DFT results

Formula; Symmetry; Case; expt.; Method; Remark; Result
ZrTi3N4; C2/m; -; -; LDA; -; density of states within about 0.2 eV of the Fermi level 0.404 states/eV per atom
B2 caesium chloride; -; (111)-plane biaxial strain: +1%; -; revPBE+D3; -; "energy relative to the unstrained cell 0.839 meV/atom; mean in-plane stress, positive in tension 0.334 GPa"
Sn2GeSi; P-4m2; +1% [110] uniaxial strain, lateral dimensions fixed; -; PBE; -; "energy relative to the unstrained cell 0.608 meV/atom; uniaxial stress, positive in tension 0.792 GPa"
SnSiGe2; I-42d; under uniaxial strain of +2% in the [001] direction; -; B3PW91; -; calculated smallest direct gap 0.974 eV
ZrTaAlC; P-6m2; -; -; LDA; doubtful; energy relative to the P-3m1 order -37.51 meV/atom
ZrMnAu; C2/m; (010)-plane biaxial strain: -1%; -; PBEsol; -; "lattice constant a 10.81 Å; lattice constant b 3.081 Å; lattice constant c 6.561 Å; density 11.11 g/cm³; mean distance to the nearest neighbour 2.703 Å; shortest distance from Au to its first shell of neighbours 2.686 Å"
YGaAl2N4; P3m1; -; -; PBE; -; hole mass (harmonic mean over directions) 0.886 m_e
Fe3RhN; Pm-3m; -; -; PBEsol; -; volume 10.8 Å³ per atom
CuMnO2; P-1; under 4.5 GPa pressure; -; PBE; -; electron effective mass 0.86 electron masses
Cd3Se2Te; Immm; -; -; PET-MAD-S 1.6 (machine-learned potential); -; volume 24.7 Å³ per atom
AlB2-type magnesium diboride; P6/mmm; under uniaxial strain of +3% in the [1-100] direction; -; PBE; without LO-TO splitting; highest zone-center phonon 683 cm⁻¹
rorisite (CaFCl); P4/nmm; -; -; MACE-MPA-0 (machine-learned potential); -; lowest optical phonon at the zone centre (negative if imaginary) 125.5 cm⁻¹
La2YAlO6; P-6m2; -; -; r2SCAN; -; formation energy -3.60 eV per atom
LuScAl2O6; I-42m; -; -; PBEsol; doubtful; mean distance from the Lu site to its 8 nearest neighbours 2.425 Å
PdPtGe; Pm; (010)-plane biaxial strain: -1.6%; -; PBE; -; volume 15.5 Å³ per atom
pyrite-type MgTe2; Pa-3; -; -; PBE; -; lowest optical phonon at the zone centre (negative if imaginary) 55.30 cm⁻¹
Al4P3As; Amm2; -2.4% biaxial strain in the (001) plane; -; PW91; -; calculated smallest direct gap 1.506 eV
WMoS4; P-3m1; -; WMoS4 (alloy, P63/mmc): band gap = 1.4 eV (photoluminescence at ambient conditions); GFN1-xTB (tight binding); doubtful: it relaxed to a cell whose proportions differ from the given one's by over 8%; calculated band gap 0.71 eV
Ta2O5; Pmm2; -3.6% uniaxial strain along [010], other dimensions held; unstrained Ta2O5 (phase not stated): band gap = 4.2 eV (300 K); HSEsol; -; calculated band gap 3.60 eV
Ta2GeO2; -; sheet; -; PBEsol; -; "lattice constant a 3.009 Å; mean distance to the nearest neighbour 2.065 Å; height between the outermost atoms 6.941 Å"
NbMo3S8; Pmm2; -; -; r2SCAN+D3(BJ); -; volume 18.2 Å³ per atom
TiSiC2; P63mc; (11-20)-plane biaxial strain: -0.8%; -; PBE; -; strain normal to the (11-20) plane 0.516 %
MnSe (manganese monoselenide); R-3m; under biaxial strain of +2% in the (0001) plane, other dimensions fixed; -; PBE; -; magnetic moment 0.00 μB per atom
NaPt3Al; P6/mmm; -; -; WC; -; calculated band gap 0.00 eV